Mo3S4SeTe [Cm, #8], two-dimensional crystal, 2L by PBE+D3(BJ) → cleaving energy 0.58 J/m²
ordered W0.5Mo0.5Se2 [Pmma, #51] by LDA → theoretical largest eigenvalue gap in the neighborhood of the Fermi level 0.711 eV, theoretical gap between the highest occupied and lowest unoccupied levels 0.711 eV; vs measured: W0.5Mo0.5Se2 (monolayer, P63/mmc): optical gap 1.65 eV (monolayer, 12 K, photoluminescence)
ordered CdSe0.25S0.25Te0.5 [Pm, #6] by PET-MAD-S 1.6 (machine-learned potential) → volume 31.0 Å³/atom
TaNbN [P31m], neutral Ta vacancy, 27-atom cell by r²SCAN → density of states within about 0.4 eV of the Fermi energy 0.363 states/eV per atom
sodium lanthanum titanate [Cmmm, #65] by HSEsol → theoretical bandgap energy 3.03 eV
ordered AlP0.4As0.6 [I-4m2, #119] by r²SCAN → a 3.956 Å, lattice constant c 27.96 Å
ordered MoTe0.5S1.5 [Cm, #8], two-dimensional crystal, 1 ML by PET-OMAD-S+D3(BJ) (machine-learned potential) → cleaving energy 0.91 J/m²
LiLaBi2(100) [P4/nmm, #129], 4.5 Å thick film by GGA-PBEsol → surface energy 0.73 J/m²
TiNbCu2 [P2/m] by r²SCAN → density of states within about 0.2 eV of the Fermi energy 0.763 states/eV per atom
potassium oxide(0001) [P-3, #147], 9.1 Å thick film by PBE+D3(BJ) → E_vac − E_CBM 1.32 eV
Ta3As2P [Cmcm] by PET-OMAD-S (machine-learned potential) → volume 16.6 Å³/atom
AlBN2(010) [Cm, #8], 8.1 Å thick film by HSE06@PBE → theoretical bandgap energy 3.24 eV
W4Ge3Si5 [Amm2], Al substituting for Ge (site 2 of 3), 1 in 6 by optB88-vdW (remark: doubtful: it includes the strain energy of another functional's geometry) → substitutional energy -1.02 eV
RhPt [R-3m] by GGA-PBEsol → a 2.729 Å, lattice constant c 13.28 Å
In3AlP4 [Cm], (010) surface, 10.3 Å film by HSE06@PBE → theoretical bandgap energy 1.80 eV; vs measured: In3AlP4 (alloy, P63mc): band gap 2.05 eV (nanostructure, 300 K, cathodoluminescence)
ordered MgSn0.5Si0.5N2(100) [I-4, #82], 11.8 Å thick film by PW91 (remark: doubtful: it includes the strain energy of another functional's geometry) → surface energy 2.80 J/m²